Calculated properties

- InGa4N5 (R3m): PET-OMat-S (machine-learned potential) B0 151 GPa
- cubic perovskite BZO: GGA-PBE B0 149 GPa
- HfSi3O8 (Cmmm): GGA-PBEsol volume 9.1 Å³ per atom
- TiSi2O6 (C2), +1.5% biaxial strain in the (001) plane: r2SCAN+D3(BJ) calculated bandgap energy 4.82 eV
- HfSi2O6 (C222): HSE calculated bandgap energy 6.60 eV
- K2Na2OI2 (I4/mmm), +5.4% shear strain between [100] and [001]: r²SCAN mean nearest-neighbour distance 2.599 Å, shortest center-to-vertex distance in the Na coordination polyhedron 2.220 Å, longest Na bond length in the first coordination shell 2.220 Å
- Mo2Pt4NiSi5 (Pm), +2% uniaxial strain along [001], other dimensions held: GGA-PBEsol mean density of states in a window of roughly ±0.4 eV centred on EF 0.469 states/eV per atom, strain energy 5.247 meV per atom, uniaxial stress (+ tensile, − compressive) 5.858 GPa
- GaB5N4As2 (Amm2): PBE+D3(BJ) density 3.645 g/cc, mean nearest-neighbour distance 1.576 Å, a-axis length 6.746 Å, unit-cell parameter b 2.870 Å, lattice parameter c 15.52 Å, mean bond length between the As site and its 3 nearest neighbours 1.908 Å
- Nb2TiWO8 (Cm), -1.5% uniaxial strain along [001]: SevenNet-0 (machine-learned potential) strain energy 1.221 meV per atom, uniaxial stress (+ tensile, − compressive) -1.544 GPa
- HfSTe, 2D form: GGA-PBEsol (remark: doubtful) work function φ 4.68 eV
- gallium(III) phosphide (GaP), 2D form: GGA-PBE lowest zone-center optical phonon frequency (negative if imaginary) -92.13 cm-1
- PtNi3Si4 (Pm), at 2.5 GPa: GGA-PBEsol mean density of states in a window of roughly ±0.2 eV centred on EF 0.292 states/eV per atom
- AgAuSn (I4/mmm): r²SCAN (remark: doubtful: it includes the strain energy of another functional's geometry) formation energy -0.06 eV/atom
- Co2IrPd2Si5 (P4mm), at 9 GPa: GGA-PBE mean density of states in a window of roughly ±0.2 eV centred on EF 0.550 states/eV per atom
- Re3Mn3Sn2 (Pm): r²SCAN mean density of states in a window of roughly ±0.2 eV centred on EF 0.632 states/eV per atom, spin polarization near EF -13.95 %, largest local spin magnetic moment μ_spin 3.140 μ_B
- Mg5S3Se2 (R3m): r²SCAN (remark: doubtful: it includes the strain energy of another functional's geometry) formation energy -1.57 eV/atom
- InGaP2 (P3m1), +1.8% shear strain between [1-100] and [11-20]: GGA-PBEsol mean nearest-neighbour distance 2.402 Å, shortest center-to-vertex distance in the In coordination polyhedron 2.490 Å, longest In bond length in the first coordination shell 2.544 Å
- LiCuS (P6_3/mmc), +3% biaxial strain in the (0001) plane: r²SCAN direction-averaged hole mass mh (harmonic mean) 0.361 mₑ, strain energy 18.04 meV per atom, average in-plane stress (tensile positive) 6.130 GPa
- magnesium metagermanate (MgGeO3) (R32), at 2 GPa: GGA-PBE volumetric change -1.135 %
- gallium orthophosphate (GaPO4) (I-4), on the lattice of AlPO4: SevenNet-0 (machine-learned potential) lowest zone-center optical phonon frequency (negative if imaginary) 118.1 cm-1
- Fe3CoPt3 (Cm): LDA (remark: doubtful: it includes the strain energy of another functional's geometry) formation energy -0.06 eV/atom
- tetragonal tungstic oxide (P4/nmm), -1% biaxial strain in the (100) plane: r²SCAN (remark: doubtful) direction-averaged hole mass mh (harmonic mean) 1.615 mₑ
- Ag2ZnGeH8 (P3m1): PET-MAD-S 1.6 (machine-learned potential) (remark: without LO-TO splitting) highest-frequency Γ mode without LO–TO splitting 2030 cm-1
- Ti3Si3N8 (P-6): GGA-PBE Debye temperature ΘD from the average sound velocity 610.9 K
- CeRuPO (P4/nmm), at 20 GPa: GGA-PBE (remark: doubtful: the run may have ended in a false, metastable or unconverged electronic or spin state) magnetization M 0.00 Bohr magnetons per atom [experiment: CeRuPO (tetragonal ZrCuSiAs type, P4/nmm) at ambient pressure: saturation moment per atom = 0.1075 μB (single crystal, along c, 2 K, SQUID magnetization)]
- In2SbAlAs4 (P3m1): PET-OMat-S (machine-learned potential) Voigt–Reuss–Hill shear modulus 11.15 GPa, Young's modulus (Voigt–Reuss–Hill average) 30.88 GPa, C11 65.54 GPa, C12 56.01 GPa, C13 26.37 GPa, C33 60.11 GPa
- Ge3Si3N8 (Imm2), +2.25% biaxial strain in the (100) plane: GGA-PBE volume 9.7 Å³ per atom
- Ba2CuWO6 (I4/mmm): GGA-PBEsol density 7.751 g/cc, mean nearest-neighbour distance 2.101 Å, a-axis length 5.524 Å, lattice parameter c 8.678 Å, mean bond length between the Cu site and its 6 nearest neighbours 2.122 Å
- Sb2As2Se3Te3 (Pm), -1.2% uniaxial strain along [100]: HSE06@PBE (remark: doubtful: the step to a band edge, which was taken from another method's bands, may not hold here) calculated min. direct gap 0.642 eV
- In3P2As (Imm2): GGA-PBEsol lowest zone-center optical phonon frequency (negative if imaginary) 55.06 cm-1
- Ru2CoSn (Fm-3m): rev-vdW-DF2 magnetization M 0.60 Bohr magnetons per atom
- B2 silver monofluoride, +1% biaxial strain in the (001) plane: LDA strain energy 1.056 meV per atom, average in-plane stress (tensile positive) 1.302 GPa